formula, space group, case, theory, result, measured
Mn2AlPd9, "P-3m1, no. 164", -, BEEF-vdW, formation enthalpy -0.36 eV/atom, -
MgAgAs-type LuNiSb, -, pressurized to 2 GPa, DFT (PBEsol), cell parameter a 6.147 Å; density ρ 10.16 g/cc; average nearest-neighbour interatomic distance 2.662 Å; shortest Lu–neighbor distance in the first coordination shell 2.662 Å; longest Lu bond length in the first coordination shell 2.662 Å; volume change -1.774 %, "LuNiSb (F-43m) at ambient pressure: a = 6.226 Å (295 K, powder X-ray diffraction)"